Calculated properties

* hexagonal WMoN<sub>2</sub> (No. 187), P-6m2-type order, 6% pairs of dissimilar atoms: PET-OMAD-S (machine-learned potential) energy of formation -0.51 eV per atom
* rhombohedral SnPbPAs (No. 160): MACE-MPA-0+D3(BJ) (machine-learned potential) volume 31.9 Å³ per atom
* cubic HgLiP (No. 216), biaxially strained by +3% in the (111) plane: HSE06 hybrid DFT (remark: doubtful: the gap is so narrow that the bands may be crossed or inverted) calculated smallest direct gap 0.162 eV
* Ge3Si (R-3m): HSEsol calculated band gap 0.82 eV
* Bi3N5 (Imm2): r2SCAN meta-GGA density 9.618 g/cm³, mean distance to the nearest neighbour 2.193 Å, lattice constant a 3.452 Å, lattice constant b 13.14 Å, lattice constant c 5.306 Å, mean distance from the Bi site to its first shell of neighbours 2.212 Å
* Ba2PbHf3O9 (P4/mmm): GGA-PBE volume 14.7 Å³ per atom
* trigonal AlInAsSb (No. 156): GGA-PBEsol energy of formation -0.17 eV per atom
* CoAl2B6 (R-3m): r2SCAN meta-GGA volume 8.2 Å³ per atom
* tetragonal Pd<sub>6</sub>FeMn (No. 123): GGA-PBEsol net moment 1.11 μB per atom
* rhombohedral Fe<sub>2</sub>RuBiO<sub>6</sub> (No. 146): r2SCAN meta-GGA (remark: not the ground state; doubtful: it includes the strain energy of another functional's geometry) energy of formation -1.26 eV per atom
* monoclinic SiGe<sub>2</sub>N<sub>4</sub> (No. 11), +6.75% shear, axes [001] and [010]: MS2 hole mass (harmonic mean over directions) 1.308 m_e
* CrMn3O6 (R3): TPSS (remark: doubtful: it includes the strain energy of another functional's geometry) energy of formation -1.78 eV per atom
* tetragonal Co<sub>2</sub>W (No. 139): GGA-PBEsol density of states within about 0.2 eV of the Fermi level 1.394 states/eV per atom, mean Fermi velocity 1.901 10⁵ m/s, largest spin moment on one atom 0.124 μB
* monoclinic Al<sub>2</sub>VTaSc<sub>2</sub>As<sub>2</sub> (No. 6), at 1.5 GPa: GGA-PBE density of states within about 0.2 eV of the Fermi level 0.352 states/eV per atom
* rhombohedral GeSi<sub>7</sub> (No. 160), biaxially strained by -1.6% in the (0001) plane: Tersoff (force field) energy relative to the unstrained cell 6.787 meV/atom, mean in-plane stress, positive in tension -3.450 GPa
* cubic MoZrBa<sub>2</sub>O<sub>6</sub> (No. 225): GGA-PBEsol net moment 0.06 μB per atom
* orthorhombic AlB<sub>2</sub>N<sub>3</sub> (No. 44), +0.75% shear, axes [010] and [001]: MACE-MPA-0 (machine-learned potential) energy relative to the unstrained cell 0.298 meV/atom, shear stress 1.738 GPa
* orthorhombic Co<sub>3</sub>La<sub>2</sub> (No. 64), biaxially strained by +1% in the (001) plane: GGA-PBE lattice constant a 4.817 Å, lattice constant b 10.42 Å, lattice constant c 7.664 Å, density 7.854 g/cm³, mean distance to the nearest neighbour 2.623 Å, shortest distance from Co to its first shell of neighbours 2.408 Å [lab value: Co3La2 (Cmce): a = 4.853, b = 10.35, c = 7.801 Å (on the paper's own axes)]
* Ti<sub>2</sub>Zr<sub>2</sub>Te<sub>3</sub>Se<sub>5</sub>, two-dimensional crystal: GGA-PBE energy of formation -1.04 eV per atom
* W2Re (Fmmm): GGA-PBEsol volume 15.4 Å³ per atom
* cubic Sn<sub>2</sub>LaNaO<sub>6</sub> (No. 225), at 2.5 GPa: mBJ calculated band gap 3.04 eV
* BaSrTi2O6 (P4mm): r2SCAN meta-GGA energy of formation -3.43 eV per atom
* rhombohedral SnGeO<sub>4</sub> (No. 166): GGA-PBEsol volume 24.6 Å³ per atom
* L12 Al<sub>3</sub>Y (No. 221): DFT-LDA density of states within about 0.2 eV of the Fermi level 0.297 states/eV per atom, mean Fermi velocity 8.087 10⁵ m/s